Calculated properties

Within PBE+U, Cr8KO13 (space group R-3) is found to have a largest spin moment on one atom of 2.900 μB.
In the lab, unstrained SiO2 (P6222) shows a volume of 13.23 Å³/atom (diffraction). high quartz (silicon(IV) oxide) (-3% [1-100] uniaxial strain) was studied in non-SCC DFTB (tight binding), where its volume equals 12.9 Å³/atom.
Within GGA-PBEsol, HfS4V (space group P-4m2) is found to have a density of states within about 0.2 eV of the Fermi level of 0.529 states/eV per atom, a spin polarisation near the Fermi level of 86.40 % and a largest spin moment on one atom of 1.220 μB.
Pb8SeTe7 (space group C2/m) (+1.6% uniaxial strain along [010], other dimensions held) was studied in GGA-PBE, where its mean electron effective mass equals 0.14 m_e.
Within MACE-MPA-0+D3(BJ) (machine-learned potential), Ge2HfO8Si (space group Cmmm) (remark: without LO-TO splitting) is found to have a highest zone-center phonon frequency of 874 cm-1.
Measurements on unstrained Ba2Cu3LuO6 (P4/mmm) find a volume of 14.55 Å³/atom (diffraction). Ba2Cu3LuO6 (space group P4/mmm) (-1.6% biaxial strain parallel to (001)) was studied in GGA-PBEsol, where its volume equals 14.0 Å³/atom.
Experimentally, AlP (F-43m) has a formation enthalpy of -166.6 kJ/mol, or -0.8633 eV/atom (sphalerite). Within GGA-PBE, zinc blende aluminum monophosphide is found to have a formation energy of -0.63 eV/atom.
GeSi7 (space group Pm) was studied in r²SCAN, where its formation energy equals 0.02 eV/atom.